Computed values

compound  symmetry  measured  method  V/N [A^3/atom]
Pa1 Te4 Y1  R-3m  -  r²SCANh  33.5
defect chalcopyrite HgGa2Te4  -  -  r2SCAN  32.8
FeBrCl  Cmc21  -  r²SCAN+U+rVV10  23.6
Cd1 In4 S1 Sb4  R3m  -  r²SCAN+rVV10  32.9
C1 Mg1 N2  R-3m  -  r²SCAN+rVV10  10.8
ordered HgGeSb1.5P0.5  C2  -  r²SCAN+rVV10  28.5
Bi3 Sb1 Te6  P2_1/m  -  HSE06  36.5
Ti2GeC MAX phase  -  -  r2SCAN  13.3
Bi2 O11 Te4  C2/c  Bi2 O11 Te4 (P21/c): volume 15.40 Å³/atom (diffraction)  r²SCANh  15.6
O9 P2 Te2  Cc  volume 13.21 Å³/atom (298 K, diffraction)  r2SCAN  13.2
Au3 La1 Si2  C2/m  -  r2SCAN  19.7
As3 Sc10 Te3  P-62m  -  r2SCAN  21.0
Nb1 Te3  Cmcm  -  r²SCAN+rVV10  26.8
In4 La4 O11  P1  -  r2SCAN  14.7
ordered Ba0.5Sr0.5PbO3  Fm-3m  -  r2SCAN  15.5
ordered Mg0.5Cd0.5Se  Pna2_1  -  r2SCAN  27.4